| Compound | Symmetry | System | Theory | Remark | Theoretical Eg [eV] | lab value |
|---|---|---|---|---|---|---|
| MoWS₂Se₂ | P-6m2, No. 187 | - | rev-vdW-DF2 | - | 0.5 | MoWS2Se2 (alloy, P63/mmc): optical gap = 1.74 eV (nanostructure, UV-Vis absorbance) |
| MoW₂TaS₈ | P3m1, No. 156 | - | PBE | - | 0.0 | - |
| Al₄C₂Sn | R3m, No. 160 | at 8 GPa | r²SCAN+rVV10 | - | 0.0 | - |
| ordered PbSe₀.₅Te₀.₅ | P3m1, No. 156 | - | PBEsol0 | - | 2.0 | PbSe0.5Te0.5 (alloy, Fm-3m): band gap = 0.3 eV (300 K, optical gap) |
| SnGe4Se2Te3 | Cm | - | LAK | doubtful: the gap is so narrow that the bands may be crossed or inverted | 0.1 | - |
| AlZn | Fd-3m, No. 227 | on the lattice of LiAl | WC | - | 0.0 | - |
| CuAu-I Ga₀.₅Al₀.₅As | - | - | B3LYP | - | 2.1 | - |
| InBAl₂N₄ | P-42m, No. 111 | - | PBEsol | - | 2.0 | - |